Compound & Space group & Case & Method & Remark & Calculated E$_{gap}$ [eV] & measured \\
\hline
MoVS$_{2}$Se$_{2}$ & #156 & ε$_{biax}$ = +2.4% in the (0001) plane, all other strains zero & DFT (LDA) & - & 0.0 & - \\
VW2N3 & R32 & R32 order with 67% unlike pairs & DFT-r2SCAN & - & 0.0 & - \\
BaSrRu2O6 & P4/mmm & +2% uniaxial strain along [110] & DFT-PBE & - & 0.0 & - \\
WSSe & #164 & sheared by +4.5% between the [1$\bar{1}$00] and [11$\bar{2}$0] axes & PBE0@PBE & - & 1.8 & WSSe (P3m1): optical gap 1.9 eV (film, 1 layer, 0 K, photoluminescence) \\
YInAl$_{2}$N$_{4}$ & #8 & same cell size and shape as YInGa$_{2}$N$_{4}$ & HSE06@PBE & - & 2.3 & - \\
h-BN & P63/mmc & -0.75% uniaxial strain along [1-100] & PBE0@PBE & - & 5.6 & unstrained BN (hexagonal, P63/mmc): band gap 6.4 eV (approximate) \\
TiMoCo6 & P4/mmm & - & DFT-r2SCAN & - & 0.0 & - \\
W$_{3}$TaFe$_{8}$ & #156 & - & DFT-r2SCAN & - & 0.0 & - \\
PdFe3 & Cmmm & - & PW91 & - & 0.0 & - \\
PtHgIn & #156 & under biaxial strain of -2.4% in the (0001) plane & DFT (LDA) & - & 0.0 & - \\
In$_{3}$GaN$_{4}$ & #6 & - & DFT-PBEsol & doubtful: the gap is so narrow that the bands may be crossed or inverted & 0.1 & - \\
TaPt$_{3}$Se$_{8}$ & #10 & under biaxial strain of +1.2% in the (100) plane & WC & - & 0.0 & - \\
RbAgO & #139 & under biaxial strain of -0.5% in the (100) plane & DFT-PBEsol & - & 1.5 & - \\
SnGeO4 & Pmn21 & -2.4% biaxial strain in the (001) plane & GW (G0W0 from PBEsol) & - & 2.6 & - \\
SnSiO4 & Cmmm & - & DFT-HSE06 & - & 4.0 & - \\
ZrS2 & P-3m1 & -0.75% biaxial strain in the (0001) plane & GW (G0W0 from PBE) & doubtful: the step to a band edge, which was taken from another method's bands, may not hold here & 1.5 & unstrained ZrS2 (P-3m1): band gap 1.82 eV \\
Mn$_{2}$Fe$_{3}$PdNi$_{4}$ & #99 & uniaxial [110] strain of +1% & DFT-PBE & - & 0.0 & - \\
MgZnGa$_{4}$O$_{8}$ & #216 & - & mBJ & - & 4.9 & Zn0.5Mg0.5Ga2O4 (alloy, spinel, Fd-3m): band gap 4.75 eV (single crystal) \\
GaAl3N4 & P3m1 & - & GW (G0W0 from PBE) & - & 4.8 & Al0.75Ga0.25N (alloy, wurtzite, P63mc): band gap 5.25 eV (film, 300 K, deep-UV photoluminescence) \\
cesium silver antimony chloride double perovskite & - & sheared by +1.8% between the [110] and [001] axes & HSE06@PBE & - & 2.2 & - \\
GaTe & - & sheet, +2% biaxial strain in its plane & HSE06@PBE & - & 1.9 & - \\
InGaS2 & P-6m2 & +2% biaxial strain in the (0001) plane & PBE+D3 & - & 0.6 & - \\
NaNS$_{2}$ & #44 & - & DFT-PBE & - & 0.5 & - \\
CsCl-type TiRu & - & at 3 gigapascals & DFT (LDA) & - & 0.0 & TiRu (B2, Pm-3m) at ambient pressure: band gap 0 eV (a metal, no gap) \\
PbBaZr2O6 & P4/mmm & +2% uniaxial strain along [100], other dimensions held & GLLB-SC & - & 5.9 & - \\
GeInSbTe$_{4}$ & - & nanosheet & rSCAN & - & 0.3 & - \\
TiSn$_{2}$SiO$_{8}$ & #156 & at 1 gigapascals & PBE+U & - & 3.1 & - \\
HfZr3O8 & I-42m & +1.5% biaxial strain in the (110) plane & PBE0 & - & 6.6 & - \\
wurtzite gallium nitride & #186 & - & PBEsol+D3(BJ) & - & 2.0 & band gap 3.39 eV (2H, direct) \\
Ba$_{4}$Ti$_{2}$PtO$_{10}$ & #64 & - & DFT-HSE06 & - & 3.7 & - \\
Mo$_{4}$SSe$_{7}$ & #6 & uniaxial [100] strain of -2.4% & HSE06@PBE & - & 1.2 & - \\
L12 Pt3Zn & Pm-3m & on the lattice of Pt3Ag & SCAN & - & 0.0 & - \\